Calculated properties

Calculations on Ba<sub>2</sub>Bi<sub>2</sub>Zn [Ibam] (+2.4% uniaxial deformation along [010]) with r²SCAN yield an average volume per atom of 38.6 Å³ per atom. In the lab, unstrained Ba2Bi2Zn (Ibam) shows a volume of 36.96 Å³/atom (200 K, diffraction).

Calculations on AmBi [R-3m] with PBEsol (remark: doubtful) yield an electronic density of states near the Fermi level (within about 0.4 eV) of 2.286 states/eV per atom.

Calculations on Hf5Al3 [I4/mcm] with SCAN yield an electronic density of states near the Fermi level (within about 0.4 eV) of 0.973 states/eV per atom.

Calculations on InNiY [C2/m] with PET-OMat-S (machine-learned potential) yield an average volume per atom of 20.9 Å³ per atom.